Simulation summary

Crystal & Symmetry & Case & measured & Functional & Remark & Volume [Å3/atom] \\
\hline
monoclinic CdSn$_5$S$_6$ & C2/m & - & - & r²SCAN & - & 24.2 \\
HfZrS4 & P-3m1 & +0.75% biaxial strain in the (0001) plane & - & r²SCAN+D3(BJ) & - & 22.7 \\
tetragonal GaAu$_2$BaGe & I$\bar{4}$m2 & -0.75% biaxial strain in the (110) plane & - & mBEEF & - & 22.7 \\
Y2BiO2 & I4/mmm & +1.5% uniaxial strain along [100] & - & GGA-PBEsol & - & 19.7 \\
alpha-elemental tin & - & +1.2% biaxial strain in the (001) plane & unstrained Sn (Fd-3m): volume = 34.19 Å³/atom (diffraction) & r²SCAN & - & 35.9 \\
tetragonal Al$_5$P$_4$As & I$\bar{4}$ & - & - & DFT-LDA & - & 20.6 \\
orthorhombic RhCr & Pmma & at 4 GPa & - & r²SCAN & - & 12.4 \\
TiNbMoCu & F-43m & +1% biaxial strain in the (001) plane & - & HSE & - & 15.6 \\
tetragonal SnCd$_2$SrSi & I4mm & - & - & HSE & - & 25.6 \\
monoclinic Y$_2$C$_3$N$_6$ & C2/m & - & - & r²SCAN & - & 12.7 \\
orthorhombic Sc$_4$As$_3$Se & Cmmm & - & - & MACE-MPA-0 (machine-learned potential) & - & 20.6 \\
monoclinic Na$_4$KRbH$_6$ & C2/m & - & - & GGA-PBEsol & - & 17.5 \\
tetragonal Ti$_2$Si$_3$C$_5$ & I$\bar{4}$m2 & - & - & r²SCAN & - & 11.4 \\
Ca3AuN & Pm-3m & - & volume = 22.42 Å³/atom (diffraction) & GGA-PBEsol & - & 21.7 \\
tetragonal MgK$_2$GeO$_4$ & I$\bar{4}$ & - & - & SevenNet-l3i5 (machine-learned potential) & - & 16.2 \\
Rh7Co & Fm-3m & - & - & GGA-PBEsol & not the ground state & 13.2 \\
half-Heusler PtHfGe & F$\bar{4}$3m & - & - & GGA-PBEsol & - & 19.0 \\
trigonal SnPb$_2$Se$_2$Te & P$\bar{3}$m1 & +1.5% biaxial strain in the (10-10) plane & - & rev-vdW-DF2 & - & 32.1 \\
tetragonal GaInLi$_2$Se$_4$ & I$\bar{4}$ & - & - & r²SCAN & - & 24.8 \\
WPt & Pmma & - & - & DFT-LDA & - & 14.7 \\
monoclinic GaAl$_3$As$_2$BiSb & Cm & - & - & PBEsol+D3(BJ) & - & 25.7 \\
ZnIn2Se4 & P-42m & +2% biaxial strain in the (001) plane & unstrained ZnIn2Se4 (I-4): volume = 26.60 Å³/atom (diffraction) & r²SCAN+D4 & - & 27.4 \\
tetragonal ZrSc$_2$MgO & P4/mmm & - & - & SOGGA11 & - & 18.4 \\
tetragonal Fe$_2$Na$_2$OSe$_2$ & I4/mmm & - & - & CHGNet 0.3.0 (machine-learned potential) & - & 18.3 \\
WPt8 & I4/mmm & - & - & BEEF-vdW & - & 15.9 \\
tetragonal AlAu$_3$Pd$_4$ & I4/mmm & - & - & GGA-PBEsol & - & 15.3 \\
cubic AlTi$_3$C & Pm$\bar{3}$m & - & - & DFT-LDA & - & 13.9 \\
rhombohedral barium titanium oxide & - & - & volume = 12.84 Å³/atom (diffraction) & r²SCAN & - & 13.0 \\
trigonal Ti$_2$CN$_4$ & P$\bar{3}$m1 & - & - & PET-MAD-S 1.6 (machine-learned potential) & - & 10.5 \\
tetragonal AlInMgTe$_4$ & I$\bar{4}$ & +1% uniaxial strain along [100] & - & PBEsol+D3 & - & 31.8 \\
trigonal Cd$_2$Mg$_2$S$_3$Se & P3m1 & - & - & r²SCAN & - & 24.9 \\
monoclinic Al$_3$GaN$_4$ & Cm & -0.5% biaxial strain in the (001) plane & - & r²SCAN & - & 10.6 \\